We ran LDA on LiSbO2 (P4mm) (-0.8% uniaxial strain along [110]) and found that its E_strain is 0.443 meV per atom and its σ (uniaxial, tension positive) is -1.467 GPa.
We ran r2SCAN+rVV10 on tetragonal FeS and found that its V/N is 15.7 Å3/atom. Experimentally, it has a volume of 17.03 Å³/atom (298 K, diffraction).